DFT results

1. BF6Mn (P2_1): r2SCAN+U+rVV10 (remark: the magnetic order is undecided) highest magnetic moment on any atom 3.17 μ_B, saturation magnetisation μ_0M_s 0.52 T, FM stabilisation energy against the most favourable competing order 0.0 meV per magnetic atom
2. BaPS3 (P2_1/c): DFT (PBE) atomic volume 27.1 Å³ per atom [experiment: volume = 25.44 Å³/atom (diffraction)]
3. AgF4Fe (R-3): r2SCAN meta-GGA heat of formation -2.12 eV/atom
4. Cl3Cs2Na (P6_3/mmc): r2SCAN+rVV10 magnetic moment 0.00 Bohr magnetons per atom
5. Cs3Mn2AuO4 (Pmna): r2SCAN meta-GGA highest magnetic moment on any atom 2.97 μ_B, saturation magnetisation μ_0M_s 0.00 T, FM stabilisation energy against the most favourable competing order -128 meV per magnetic atom
6. Rb3Pd4F12 (P4/mmm): HSE06 hybrid DFT calculated smallest direct gap 1.58 eV
7. K2TlAc3Se6 (C2/m): r2SCAN+rVV10 calculated density 5.87 g cm⁻³, energy above the convex hull of competing phases 11 meV per atom, atomization energy per atom 4.60 eV/atom
8. S4Se2Zr3 (P3m1): HSE06 hybrid DFT calculated smallest direct gap 1.83 eV
9. Ac2MnO6Si (Fm-3m): r2SCAN meta-GGA atomic volume 12.1 Å³ per atom
10. Bi2CeNi2 (C2/m): DFT (PBE) magnetic moment 0.00 Bohr magnetons per atom
11. Ca3Fe5O11 (Pm): r2SCAN+U (remark: the magnetic order is undecided) magnetic moment 0.21 Bohr magnetons per atom
12. CeSi2 (I4_1/amd): DFT (PBE) compression modulus 93 GPa